## BiO3Sr (R3), 300 K
DFT-r2SCAN results
intragrain lattice thermal conductivity along a for a grain size of 100 nm: 2.0 W/(m K)
lattice thermal conductivity along the b axis within a single 100 nm grain: 2.0 W/(m K)
c-axis lattice thermal conductivity of a single 100 nm grain: 1.5 W/(m K)

## SiSeS (C2/m), holes
HSE06+SOC results
Seebeck coefficient at room temperature and a carrier concentration of 1e+18 cm⁻³: 613 uV/K
Seebeck coefficient at room temperature and a carrier concentration of 1e+19 cm⁻³: 416 uV/K
Seebeck coefficient at room temperature and a carrier concentration of 1e+20 cm⁻³: 224 uV/K
Seebeck coefficient at room temperature and a carrier concentration of 1e+21 cm⁻³: 69 uV/K

## BiO6Sr2V (Cmc2_1)
DFT-r2SCAN results
piezoelectric stress coefficient e_33 maximized over crystal orientation: 0.21 C/m2
maximum longitudinal piezoelectric strain constant: 0.7 pC/N
largest piezoelectric shear constant d: 6.1 pC/N
hydrostatic d coefficient magnitude: 4.8 pC/N
highest longitudinal piezoelectric coefficient g: 7.0 mV m/N
square of the maximum thickness-mode electromechanical coupling factor: 0.2 %

## BaIn2P2 (P2_1/m), 300 K
r²SCAN+rVV10 results
intragrain lattice thermal conductivity along a for a grain size of 100 nm: 1.8 W/(m K)
lattice thermal conductivity along the b axis within a single 100 nm grain: 3.4 W/(m K)
c-axis lattice thermal conductivity of a single 100 nm grain: 1.2 W/(m K)

## Ge2MnO6 (P4_2/mnm), 300 K
r²SCAN+U results
wavenumber below which vibrational modes carry 50% of the heat current: 116 cm-1
wavenumber below which vibrational modes carry 90% of the heat current: 268 cm-1

## AuKS (Cmcm), valence-band holes
HSE06+SOC results
(S²σ/τ)_max at room temperature subject to abs(S) ≥ 100 μV/K: 11 ×10¹⁰ W/(m K² s)

## quadruple perovskite Cu3Fe4O12Tm (Im-3)
r²SCAN+U results
cell volume per atom: 9.9 Å3/atom
measured: volume 9.76 Å³/atom (300 K, diffraction)

## Cu2ZnSiTeSe3 (Cm)
DFT-r2SCAN results
mean Cu on-site force constant: 68 N/m
mean Zn on-site force constant: 82 N/m
mean Si on-site force constant: 201 N/m
mean Te on-site force constant: 149 N/m
mean Se on-site force constant: 142 N/m

## B2CsO6Ta (Pmn2_1)
DFT-r2SCAN results
refractive index for light polarized along the a axis: 1.778
index of refraction for b-polarized light: 1.797
refractive index for polarisation parallel to the c-axis: 1.800

## GeHfSe (P4/nmm)
r²SCAN+SOC results
remark: The undoped crystal's own electrons and holes change the coefficient by 10 μV/K or more up to 10²⁰ per cm³ at 300 K, up to 10²¹ at 600 K and up to 10²¹ at 900 K, and the second set's often at heavier doping and lower temperature too. Those values hang on the overlap, and on giving electrons and holes the same relaxation time. r2SCAN can close a real gap. HSE06 gives these bands no gap
number density of carriers of each sign without doping at room temperature: 1.6e+20 cm^-3
number density of carriers of each sign without doping at 600 K: 2.7e+20 cm^-3
number density of carriers of each sign without doping at 900 K: 4.1e+20 cm^-3

## Ag3Se8TiY3 (R-3m)
r²SCAN+rVV10 results
remark: has imaginary modes
minimum phonon frequency (negative if imaginary): -18 cm-1
ω_max: 246 cm-1
highest long-wavelength LO phonon frequency ω_LO: 246 cm-1

## double perovskite lanthanum magnesium titanate, valence-band holes
r²SCAN+SOC results
peak τ-scaled power factor σS²/τ at room temperature: 11 ×10¹⁰ W/(m K² s)
peak τ-scaled power factor σS²/τ at 600 K: 21 ×10¹⁰ W/(m K² s)
peak τ-scaled power factor σS²/τ at 900 K: 23 ×10¹⁰ W/(m K² s)